At the DFT (PBE) level, Sr$_{2}$RuNbO$_{6}$ (I4/m) (-1.6% biaxial strain in the (001) plane) shows a net spin moment of 0.10 μ_B/atom.

According to PBE+U, trirutile-type nickel tantalate has a net spin moment of 0.22 μ_B/atom.

In the lab, Fe (Im-3m) shows a saturation moment per atom of 2.22 μB (magnetization). According to DFT (r2SCAN), bcc iron has a net spin moment of 2.67 μ_B/atom.

According to DFT (r2SCAN), Cu$_{5}$FeF$_{8}$ (R$\bar{3}$m) has a net spin moment of 0.00 μ_B/atom.

According to PBE0, H$_{12}$CrAs$_{4}$Cl$_{2}$I (C2/m) has a net spin moment of 0.15 μ_B/atom.

At the DFT (PBEsol) level, WReSe$_{4}$ (P$\bar{6}$m2) shows a net spin moment of 0.04 μ_B/atom.

At the DFT (PBE) level, LuCrB$_{4}$ (Pbam) shows a net spin moment of 0.00 μ_B/atom.

According to DFT (PBEsol), FeNiBi$_{2}$ (Cmmm) has a net spin moment of 0.62 μ_B/atom.

At the DFT (LDA) level, MnZn$_{2}$O$_{3}$ (Cm) (on the lattice of CoZn2O3) shows a net spin moment of 0.00 μ_B/atom.

According to RPBE, YMnSi (P4/nmm) has a net spin moment of 0.65 μ_B/atom.

At the DFT (PBEsol) level, FePtNi (P3m1) shows a net spin moment of 1.26 μ_B/atom.

According to DFT (PBE), orthorhombic V3ReS8 (Pmm2, orthorhombic) has a net spin moment of 0.12 μ_B/atom.

According to DFT (LDA), Mg$_{3}$FeTe$_{4}$ (P$\bar{4}$m2) (+3.6% biaxial strain in the (110) plane) has a net spin moment of 0.00 μ_B/atom.

According to HSE06+D3(BJ), TaTiN$_{2}$ (P$\bar{6}$m2) has a net spin moment of 0.24 μ_B/atom.

According to DFT (LDA), CsCl-type TmCd (Pm$\bar{3}$m) has a net spin moment of 0.61 μ_B/atom.

At the r²SCAN+rVV10 level, NiPS3 (C2/m) shows a net spin moment of 0.00 μ_B/atom.

According to PBE+U, Lu2Fe2O5 (Pbam) has a net spin moment of 0.00 μ_B/atom.

In the lab, FeCr2O4 (Fd-3m) shows a saturation moment per atom of 0.11 μB (spinel). According to rSCAN, spinel iron chromite has a net spin moment of 0.29 μ_B/atom.

At the WC level, MnVAsPb (P3m1) shows a net spin moment of 0.75 μ_B/atom.

At the MS2 level, FeCoNi2B2 (Fmm2) shows a net spin moment of 0.67 μ_B/atom.

At the DFT (LDA) level, CsCl-type PdMn shows a net spin moment of 0.00 μ_B/atom.

At the DFT (r2SCAN) level, an isolated sheet of CoPd$_{5}$Br$_{2}$ (on the lattice of CoPd5I2) shows a net spin moment of 0.49 μ_B/atom.

According to rSCAN, Pb2FeTaO6 (Pmm2) (+2% biaxial strain in the (010) plane, other dimensions held) (remark: not the ground state) has a net spin moment of 0.50 μ_B/atom.

According to r²SCANh, LiFeF$_{4}$ (I4$_{1}$/amd) (at 7.5 GPa) (remark: not the ground state) has a net spin moment of 0.83 μ_B/atom.